DFT results

| Crystal | Symmetry | Case | Theory | Result | observed |
|---|---|---|---|---|---|
| CoLaO3 | #2 | - | r2SCANh | computed bandgap 1.79 eV | CoLaO3 (rhombohedral distorted perovskite, R-3c): band gap = 0.6 eV |
| B5CoFe4Y5 | #85 | double counting: fixed, bands: pbesol, kelvin: 600 | PBEsol+DMFT at 600 K with a fixed double counting, paramagnetic | band gap of the paramagnetic state from DMFT 0.0 eV; correlation-induced mass enhancement calculated with DMFT 1.51; γ_DMFT per f.u. 62.5 mJ/(mol K²); largest dynamically screened local magnetic moment along a single axis in the paramagnetic phase (DMFT) 0.68 μ_B; largest instantaneous local magnetic moment along one axis from DMFT 1.86 μ_B | - |
| GeMgP4Sr3 | #14 | - | DFT-r2SCAN | magnetic moment 0.00 μB per atom | - |
| h-FeO3Sc | - | - | r2SCAN+U | mean atomic volume 11.1 Å^3/atom | - |
| Fe2HfSe4 | #12 | - | r2SCAN+rVV10 | mean atomic volume 20.5 Å^3/atom | - |
| Ga(CO3)F | P21 | - | r2SCAN+rVV10 | ρ 4.34 g/cm3; energy above the convex hull of competing phases 25 meV per atom; crystal binding energy relative to isolated atoms 5.28 eV/atom | - |
| N7NbSi4 | #216 | - | DFT-HSE06 | computed lowest direct bandgap 2.35 eV | - |
| Co3CuO4 | #115 | - | r2SCAN+U | largest local moment 2.43 μ_B; net magnetization 0.00 T; FM stabilisation energy against the most favourable competing order -73 meV per magnetic atom | - |
| AlCLi3O7Si | #11 | - | DFT-HSE06 | computed lowest direct bandgap 7.43 eV; ρ 2.67 g/cm3; energy above the convex hull of competing phases 59 meV per atom | - |
| CoN4Sc2V | #13 | - | the learned potential PET-OMATPES, at its own relaxed structure and not DFT's | MLIP-relaxed volume 9.80 Å^3/atom; formation energy from a machine learning potential at its own optimized geometries -1.254 eV/atom; formation energy with respect to competing phases, with relaxations and energies from the same ML interatomic potential 157 meV per atom | - |
| Ti4Fe8Sn3Sb | Pm-3m | - | DFT-r2SCAN | ρ 8.10 g/cm3; energy above the convex hull of competing phases 81 meV per atom; crystal binding energy relative to isolated atoms 4.40 eV/atom; DOS at E_F 0.45 per eV per atom | - |
| AsFO4V | #19 | - | r2SCAN+U+rVV10 | mean atomic volume 13.4 Å^3/atom | - |
| GdO3Sb | #62 | - | DFT-r2SCAN | largest local moment 6.87 μ_B; net magnetization 0.00 T; FM stabilisation energy against the most favourable competing order -3 meV per magnetic atom | - |
| Hg2La | #191 | - | DFT-r2SCAN | ρ 11.26 g/cm3; energy above the convex hull of competing phases -23 meV per atom; crystal binding energy relative to isolated atoms 2.20 eV/atom; DOS at E_F 0.70 per eV per atom | - |
| MgO4Y2 | #12 | - | DFT-r2SCAN | ρ 4.81 g/cm3; energy above the convex hull of competing phases 89 meV per atom; crystal binding energy relative to isolated atoms 6.57 eV/atom | - |
| Mo2O3 | #167 | - | r2SCAN+U | energy of the lowest non-altermagnetic order relative to the lowest altermagnetic order -195.1 meV per magnetic atom | - |